* Co5Rh [Cm]: DFT-PBEsol magnetic moment 1.45 μB/atom
* zircon-type yttrium orthoarsenate: r²SCAN+rVV10 average volume per atom 13.0 Å³/atom; vs expt.: volume = 12.40 Å³/atom (diffraction)
* orthorhombic antiperovskite Ca3GeO [Pnma]: hybrid DFT (HSE06) calculated E_g^dir 0.68 eV, bandgap calculated with spin–orbit coupling (SOC) 0.63 eV; vs expt.: Ca3GeO (Imma): band gap = 0.8 eV (powder, diffuse reflectance)
* chalcopyrite LISe: r²SCAN's bands fitted to HSE06's (with spin-orbit coupling) band gap used in the calculation (HSE06 with spin-orbit coupling) 2.49 eV
* CsCuMgS2 [Cmme]: DFT (r2SCAN) calculated energy band gap 2.43 eV
* gadolinium disilicate [P-1]: DFT (r2SCAN) B_0 136 GPa
* BaYSi4N7 [P6_3mc], (0001) face: DFT (r2SCAN) (remark: may be polar) specific surface energy 1.72 J/m²
* Sc3Cu4Ga4 [Immm]: DFT (r2SCAN) theoretical density 6.29 g cm⁻³, ΔE vs. competing phases 38 meV per atom, atomisation energy per atom 4.01 eV atom⁻¹, total density of states (TDOS) at E_F 0.65 per eV per atom